Calculated properties

Au2ZnGeS4 (Pmn21) by GGA-PBEsol → V/N 21 Å3/atom
Ca2AuGa (P4/mmm) by GGA-PBEsol → V/N 23 Å3/atom
Rh (R-3m) by MEAM (force field) → V/N 14 Å3/atom; vs measured: Rh (Fm-3m): volume 13.75 Å³/atom (diffraction)
TaPd2 (I4/mmm, tetragonal) by r²SCAN → V/N 16 Å3/atom; vs measured: TaPd2 (Immm): volume 15.36 Å³/atom (diffraction)